{"compound": "CoNiAl2", "space_group": "P4/mmm", "method": "PBEsol", "volume [Å³/atom]": 11.5}
{"compound": "ordered Sr3Sn0.5Ge0.5O", "space_group": "Pmma", "system": "superlattice period 2 + 2", "method": "r2SCAN", "volume [Å³/atom]": 26.5}
{"compound": "ZrPtSi2", "space_group": "Pmn21", "method": "PBEsol", "volume [Å³/atom]": 15.5}
{"compound": "AuNiPdSn", "space_group": "P3m1", "method": "PET-OMat-S (machine-learned potential)", "volume [Å³/atom]": 18.6}
{"compound": "CrFeCN", "space_group": "P3m1", "system": "4 + 4 superlattice", "method": "PET-OMat-S (machine-learned potential)", "volume [Å³/atom]": 9.7}
{"compound": "palladium diarsenide", "space_group": "C2/c", "measured": "PdAs2 (Pa-3): volume = 17.87 Å³/atom (diffraction)", "method": "PBEsol", "volume [Å³/atom]": 19.3}
{"compound": "Co2Pt3Ni3", "space_group": "Pmmm", "method": "PET-OMat-S (machine-learned potential)", "volume [Å³/atom]": 12.8}
{"compound": "HfZrSO", "space_group": "P3m1", "system": "superlattice period 1 + 1", "method": "PBE", "volume [Å³/atom]": 14.8}
{"compound": "ordered Cs0.5Rb0.5CaYTe3", "space_group": "C2/m", "system": "superlattice period 2 + 2", "method": "MACE-MPA-0 (machine-learned potential)", "volume [Å³/atom]": 40.7}
{"compound": "PdPtBiSn", "space_group": "P3m1", "system": "superlattice period 1 + 1", "method": "r2SCAN", "volume [Å³/atom]": 21.5}
{"compound": "ordered NbAs0.5P0.5", "space_group": "Imm2", "method": "PET-OMat-S (machine-learned potential)", "volume [Å³/atom]": 17.0}
{"compound": "TaNbC2", "space_group": "P-6m2", "method": "PBE", "volume [Å³/atom]": 11.6}